Computed values

Ni2Ge (dinickel germanide) (Pnma), (001)-oriented surface, 7.3 Å thin film by SevenNet-0 (machine-learned potential) → surface energy γ 1.42 J/m²
eta-MgZn2 (P6_3/mmc), lithium incorporated on the magnesium sublattice (LiMg), x_Li = 25% by PBEsol → density of states within about 0.4 eV of the Fermi energy 0.269 states/eV per atom
Sc3In2N5 (Immm), (010) surface, 4.6 Å film by PBEsol → CBM depth below vacuum 2.57 eV
Pt2Mo-type VNi2 (Immm), (001)-oriented surface, 15.0 Å thin film by PBEsol → vacuum work function 5.00 eV
VTaO4 (Pmma) by MACE-MPA-0 (machine-learned potential) → cell volume per atom 18.8 Å³ per atom
MgSnSTe (R3m) by HSE06@PBE → calculated lowest direct bandgap 1.243 eV
PbSbS2Br (C2/m), (100)-oriented surface, 20.5 Å thin film by LAK → CBM depth below vacuum 4.15 eV
ScCoSn (Fmmm) by LDA → magnetic moment 0.00 μ_B/atom
ZrSi2GeO8 (P2/m) by PBEsol → volumetric mass density 5.107 g cm⁻³, nearest-neighbor distance averaged over all atoms 1.832 Å, a 4.420 Å, b-axis lattice constant 2.870 Å, lattice parameter c 8.921 Å, interaxial angle β in the conventional cell 90.76 degrees
ZrTi2N3 (Immm) by PBE (remark: doubtful: it includes the strain energy of another functional's geometry) → formation energy from the elements -1.73 eV/atom
CoCu (R-3m), (11-20)-oriented surface, 8.6 Å thin film by AM05 → density of states within about 0.2 eV of the Fermi energy 1.064 states/eV per atom, spin polarization near the Fermi level -65.48 %, maximum local spin moment 1.825 μ_B
orthorhombic tritantalum pentanitride by PBEsol → cell volume per atom 12.7 Å³ per atom [expt.: volume = 12.73 Å³/atom (diffraction)]
NaZnAs (P4/nmm), (100)-oriented surface, 4.1 Å thin film by vdW-DF-cx (remark: doubtful: it includes the strain energy of another functional's geometry) → surface energy γ 0.72 J/m²
Fe2SSe (P4mm) by rev-vdW-DF2 → formation energy from the elements -0.46 eV/atom
HfNbC2 (P3m1), nitrogen incorporated on the carbon sublattice (NC), substituted fraction x = 1/18 by PBE → density of states within about 0.4 eV of the Fermi energy 0.425 states/eV per atom
Hg4SeTeS2 (Pmm2) by Stillinger-Weber (force field) → polycrystalline transverse sound velocity 1.539 km/s, Debye temperature derived from elastic moduli 170.0 K
MgCd2SeTe2 (Cm), (010)-oriented surface, 11.2 Å thin film by PBEsol → surface energy γ 0.32 J/m²
AuNiPdSn (P3m1), (11-20)-oriented surface, 4.0 Å thin film by WC → vacuum work function 4.69 eV
Cr3Te (Fm-3m), (110)-oriented surface, 8.3 Å thin film by LDA → calculated band-gap energy 0.00 eV
orthorhombic dicobalt phosphide, (001)-oriented surface, 13.1 Å thin film by r²SCAN → vacuum work function 4.90 eV
SnSi5 (P3m1), (11-20) surface, 6.0 Å film, hydrogen-capped by revPBE → CBM depth below vacuum 3.22 eV
beta-diplatinum silicide, (10-10)-oriented surface, 11.2 Å thin film by PBEsol → vacuum work function 5.20 eV [expt.: Pt2Si (I4/mmm): work function = 5.17 eV (photoemission in ultrahigh vacuum)]
MnSe (manganese monoselenide) (R-3m), neutral manganese monovacancy (VMn), supercell size: 28 atoms by PBEsol → average outward movement of the atoms coordinating the defect site 0.070 Å, maximum host-atom displacement 0.112 Å
InAl3 (P6_3/mmc), (0001)-oriented surface, 10.3 Å thin film by RPBE (remark: doubtful) → density of states within about 0.2 eV of the Fermi energy 0.555 states/eV per atom
SnO2 (tin(IV) oxide) (P3_221) by r²SCAN+rVV10 → cell volume per atom 15.4 Å³ per atom [expt.: SnO2 (P42/mnm): volume = 11.92 Å³/atom (diffraction)]
Cs2AgAuI3Cl3 (Fmm2) by SCAN (remark: doubtful: it includes the strain energy of another functional's geometry) → ΔE_mix vs. Fmm2 Cs2Au2I3Cl3 and Fmm2 Cs2Ag2I3Cl3 -1.875 meV/atom
tetragonal TlInSe2 (I4/mcm), (101) surface, 10.4 Å film by HSE06@PBE → ionization energy 5.15 eV
HfZrTi2O8 (I-4), neutral oxygen monovacancy (VO) (site 2 of 2), 24-atom supercell, elemental reference states by SevenNet-0 (machine-learned potential) → formation energy 5.83 eV
silver subfluoride (Ag2F) (P-3m1), gold incorporated on the silver sublattice (AuAg), substituted fraction x = 1/18 by PBEsol → density of states within about 0.4 eV of the Fermi energy 0.123 states/eV per atom
chalcopyrite BeSiN2 (I-42d), neutral N interstitial, 32-atom cell by r²SCAN → net spin magnetization integrated over the cell 1 μ_B
WMoSe2Te2 (P-6m2) by PBE+D3(BJ) → calculated largest energy gap near the Fermi level 0.550 eV, calculated energy of the lowest unoccupied state relative to the highest occupied state 0.550 eV
GaBN2 (P3m1), (11-20) surface, 7.2 Å film by r²SCAN → surface energy γ 0.69 J/m²